Formula	Space group	Case	Method	Result	experimental value
ZnIn2	Fm-3m	neutral Zn-on-In antisite, 24-atom cell	r2SCAN	mean outward NN displacement Δr around the defect -0.092 Å; maximum host-atom displacement 0.092 Å	-
CaI2	-	Br substituting for I in a sheet, 1 in 24	HSE06	ionization energy 7.47 eV	-
Zn2HfSc	P4/mmm	(110)-oriented surface, slab thickness = 6.9 Å	r2SCAN	electron work function 4.01 eV	-
cubic InSc3	-	-	PBEsol	a 4.455 Å	a = 4.46 Å